MoW$_2$SnS$_8$ in No. 156
functional: MS2
calculated bandgap: 0.15 eV

VNbTiN$_3$ in No. 5
functional: PBE
mean atomic volume: 9.8 Å^3/atom

NiCoFe$_2$B$_2$ in No. 42
functional: r²SCAN
calculated bandgap: 0.00 eV

Hf$_4$Sr$_2$PbBaO$_{12}$ in No. 139, at 5 GPa
functional: PBE
calculated minimum direct band gap: 3.792 eV

tungsten disulfide, sheet
functional: PBE0@PBE
calculated bandgap: 2.97 eV

PbSi$_3$C$_2$Ge$_2$ in No. 156, at 6 GPa
functional: LDA
density of states within about 0.2 eV of the Fermi energy: 0.183 states/eV per atom

HgCdH$_3$F in No. 38
functional: PBE+D3(BJ)
mean atomic volume: 14.1 Å^3/atom

yttrium chloride in No. 176, at 3 GPa
functional: GW (G0W0@PBE)
calculated minimum direct band gap: 6.221 eV

ZrTiSi2 in P2/m, on the lattice of ZrTiGe2
functional: PBEsol
avg. NN distance r$_{NN}$: 2.647 Å
average of the 12 shortest interatomic distances from the Si site: 2.926 Å

Ta$_3$Si$_3$C$_5$ in No. 8
functional: PET-OMat-S (machine-learned potential)
remark: without LO-TO splitting
highest Γ-point phonon frequency: 857 cm⁻¹

ZrTi3Si3Ge in Pm
functional: PBEsol
shortest center-to-vertex distance in the Zr coordination polyhedron: 2.618 Å
longest Zr–neighbour distance in the first coordination sphere: 2.901 Å

WVO4 in Cmmm
functional: LDA
density of states within about 0.2 eV of the Fermi energy: 0.651 states/eV per atom
near-E$_F$ spin polarization: 18.29 %
highest spin magnetic moment among all atomic sites: 1.067 Bohr magnetons

ZrTiCN in No. 123, +3% uniaxial strain along [100], other dimensions held
functional: SevenNet-0 (machine-learned potential)
energy difference ΔE with respect to the unstrained lattice: 12.75 meV atom⁻¹
uniaxial stress σ (positive in tension): 11.54 GPa

51R-silicon carbide, +1.5% biaxial strain in the (0001) plane
functional: PBE
strain along the (0001) plane normal: -0.276 %

KYTi2O6 in Amm2
functional: PBEsol
formation energy per atom: -3.12 eV per atom

FeLiN in No. 186, +1.5% uniaxial strain along [0001]
functional: rSCAN
calculated minimum direct band gap: 0.670 eV

spinel GeFe$_2$O$_4$
functional: CHGNet 0.3.0 (machine-learned potential)
mean atomic volume: 11.1 Å^3/atom
experiment: volume 10.63 Å³/atom (diffraction)

ordered Ga$_{0.5}$Al$_{0.5}$N in No. 156, -0.5% biaxial strain in the (0001) plane
functional: revTPSS
remark: doubtful: it includes the strain energy of another functional's geometry
energy difference ΔE with respect to the unstrained lattice: 1.864 meV atom⁻¹

Zn2SSe in P-4m2, +3% biaxial strain in the (001) plane
functional: Stillinger-Weber (force field)
mean atomic volume: 22.1 Å^3/atom

Al$_5$Co$_3$Ru$_2$ in No. 187
functional: LDA
magnetization M: 0.13 μB/atom

Zn$_3$Cd$_2$S$_4$Se in No. 160
functional: PBEsol
mass density: 4.738 g/cm3
avg. NN distance r$_{NN}$: 2.368 Å
a-axis lattice constant: 3.949 Å
length of lattice vector c: 48.91 Å
average of the 4 shortest interatomic distances from the Cd site: 2.506 Å

ordered Ga$_{0.75}$Al$_{0.25}$N in No. 8, Cm order with 29% unlike pairs
functional: revPBE
calculated minimum direct band gap: 2.217 eV
experiment: Ga0.75Al0.25N (alloy, P63mc): band gap 3.95 eV (film, 106 nm, 300 K, spectroscopic ellipsometry)

Al$_3$GaIn$_2$N$_6$ in No. 8, -2.4% uniaxial strain along [100]
functional: PBEsol
longest N–neighbour distance in the first coordination sphere: 2.161 Å
avg. transverse strain ε$_T$: 0.670 %

Pt$_2$IrFe in No. 225
functional: WC
magnetization M: 0.78 μB/atom

BiP2 in P21/m
functional: LDA
mean atomic volume: 21.9 Å^3/atom

NiPtCo$_2$Fe$_4$ in No. 38
functional: LAK
density of states within about 0.2 eV of the Fermi energy: 0.642 states/eV per atom
near-E$_F$ spin polarization: -62.25 %
highest spin magnetic moment among all atomic sites: 3.081 Bohr magnetons

Nb$_2$CAs in No. 26, at 4.5 GPa
functional: PBEsol
calculated bandgap: 0.00 eV
experiment: Nb2CAs (MAX phase, P63/mmc) at ambient pressure: band gap 0 eV (a metal, no gap)

Co$_6$WTa in No. 187, spins ferromagnetic
functional: MS2
density of states within about 0.2 eV of the Fermi energy: 0.373 states/eV per atom
near-E$_F$ spin polarization: -22.13 %
highest spin magnetic moment among all atomic sites: 0.670 Bohr magnetons

Zr4Al3C6 in P63/mmc, at 2.5 GPa
functional: r²SCAN
density of states within about 0.4 eV of the Fermi energy: 0.085 states/eV per atom

HgCaMg$_2$S$_4$ in No. 160
functional: PBE
calculated bandgap: 1.27 eV

MoFeCo2P2 in P-62m
functional: PBE
magnetization M: 0.44 μB/atom

Zn3InAlO6 in R3m
functional: MACE-MPA-0+D3(BJ) (machine-learned potential)
mean atomic volume: 12.1 Å^3/atom